Calculated properties

Ca₅B₃O₉F in No. 8, -1.5% strain applied along the [010] axis by hybrid DFT (HSE06) → computed E_g^dir 6.062 eV
Al₄BSb₅ in No. 44 by HISS+SOC → computed E_g^dir 1.153 eV
InAl₂NAs₂ in No. 8 by HISS (remark: doubtful) → computed E_g^dir 0.569 eV
chalcopyrite magnesium silicon arsenide, (100)-plane biaxial strain: +1.6% by hybrid DFT (HSE06) → computed E_g^dir 1.937 eV; vs lab value: unstrained MgSiAs2 (I-42d): optical gap 1.83 eV (at an unstated temperature)
RbZnAuS₂ in No. 67 by RS-DDH → computed E_g^dir 3.291 eV
BiTeS₂ in No. 5 by HSE06+D3(BJ) → computed E_g^dir 1.333 eV
RbNa₄CuO₂Se in No. 123 by HSE12 → computed E_g^dir 2.950 eV, m_h* (harmonic average over directions) 0.720 m₀, G_Hill 16.30 GPa, modulus of elasticity (Hill average) 42.26 GPa, elastic tensor component C11 57.50 GPa, elastic tensor component C12 24.05 GPa
HfSn₂Se₆ in No. 164 by HSE06+D3(BJ) → computed E_g^dir 1.580 eV
SnPbSi₂O₈ in No. 65 by hybrid DFT (HSE06) → computed E_g^dir 2.781 eV
LuBiO₂I₂ in No. 99 by HSE06+D3(BJ) → computed E_g^dir 3.277 eV, m_h* (harmonic average over directions) 0.583 m₀, G_Hill 29.00 GPa, modulus of elasticity (Hill average) 71.18 GPa, elastic tensor component C11 134.0 GPa, elastic tensor component C12 40.95 GPa
Ga3AlP4 in P-4m2, -1.5% biaxial strain in the (001) plane by hybrid DFT (HSE06) → computed E_g^dir 2.357 eV
AgHfNbO5 in C2/c by DFT (PBEsol) → computed E_g^dir 2.396 eV
RbAgZrF₆ in No. 149 by hybrid DFT (HSE06) → computed E_g^dir 5.399 eV
ScCd₃AlO₆ in No. 160, under 4 GPa by hybrid DFT (HSE06) → computed E_g^dir 2.248 eV
InGa3N4 in Pmm2 by hybrid DFT (HSE06) → computed E_g^dir 2.045 eV; vs lab value: InGa3N4 (alloy, P63mc): band gap 2.55 eV (film, 105 nm, 295 K, optical transmission)
Ba₂MgTe₂Cl₂ in No. 139 by evGW0@r2SCAN → computed E_g^dir 3.495 eV